r²SCAN+D3(BJ) predicts that Ti4SnGeAs2Te4 [I-42m] (at 4.5 GPa) has a relative change in volume ΔV/V$_0$ of -4.230 %.

HSE06 hybrid DFT predicts that trigonal magnesium zinc oxide MgZnO$_2$ [P3m1] (+4.5% uniaxial strain parallel to [0001]) has a calculated band gap E$_g$ of 3.37 eV. As measured, MgZnO2 (alloy, P63mc) has a band gap of 4.5 eV (film).

rev-vdW-DF2 gives orthorhombic intermetallic HfCoZn [Cmcm] a V/N of 14.8 A^3/atom.

DFT (PBEsol) predicts that monoclinic barium strontium lead telluride BaSrPb$_4$Te$_6$ [C2/m] (-3.6% axial strain along [010] at fixed cross-section) (remark: without LO-TO splitting) has a highest Γ-point phonon frequency of 145 cm-1.